Computed values

compound, space group, case, theory, remark, result, observed
La₃FeIn, P4mm, -, r²SCAN, -, formation energy -0.18 eV atom⁻¹, -
ScMnCo₄, F-43m, -, GGA-PBEsol, -, average volume per atom 12.4 Å³/atom, -
Mo₂PtNi, Cmmm, -, MACE-MPA-0 (machine-learned potential), -, formation energy -0.12 eV atom⁻¹, -
Sc₃CoNi₂, P4/mmm, -, DFT-LDA, -, D(E) averaged from about 0.4 eV below to about 0.4 eV above E_F 0.685 states/eV per atom; highest spin moment of any atom 0.000 μ_B, -
InGa₂Al₃P₆, P3m1, -, HISS+SOC, -, average electron effective mass 0.31 mₑ, -
Cs₃Ag₂Cl₂Br₃, I4/mmm, "+2% strain along [110], no Poisson relaxation", GGA-PBEsol, without LO-TO splitting, highest-frequency Γ mode without LO–TO splitting 192 cm^-1, -
KRbLaYTe₄, P2/m, -, HSE12s, -, computed electronic band gap 2.08 eV, -
BaZnOS, P6₃mc, -, MS0, -, average volume per atom 21.6 Å³/atom, "BaZnOS (Cmcm): volume 19.47 Å³/atom (240 K, diffraction)"